Calculated properties

[DFT-HSE06] Cs1 Cu1 Hf1 S1 Se2 (Cmcm, no. 63): calculated band gap = 1.43 eV
[DFT-HSE06] Be1 Mg1 O4 Zn2 (I-42m, no. 121): calculated band gap = 3.98 eV
[DFT-r2SCAN] hexagonal InGaO3 (P63/mmc): calculated band gap = 2.22 eV; vs expt.: InGaO3 (β-Ga2O3 type, C2/m): band gap 3.3 eV (approximate)
[DFT-r2SCAN] Sr3TiO5 (P4/mmm): calculated band gap = 2.46 eV
[DFT-HSE06] PbSb2O6 (P-31m): calculated band gap = 3.32 eV; vs expt.: optical gap 3.54 eV (taking the edge as indirect, at an unstated temperature, by diffuse reflectance, on a powder)
[r²SCAN+rVV10] Cs1 N12 Sr6 (I4/mmm, no. 139): calculated band gap = 0.00 eV
[r²SCAN+U] Ni6Ga2O9 (R-3): calculated band gap = 3.25 eV
[r²SCAN+rVV10] Ba1 F2 H1 La1 O1 (P2₁/m, no. 11): calculated band gap = 4.35 eV
[G0W0 with spin-orbit coupling] F1 Ge1 Li1 O2 (C2/m, no. 12): calculated band gap = 5.53 eV
[DFT-HSE06] Ag2 Ba1 Te4 Ti1 (I-42m, no. 121): calculated band gap = 0.46 eV
[G0W0 with spin-orbit coupling] As1 Ga1 In1 P1 (R3m, no. 160): calculated band gap = 1.12 eV
[DFT-HSE06] As2 Br9 Rb3 (P-3m1, no. 164): calculated band gap = 2.44 eV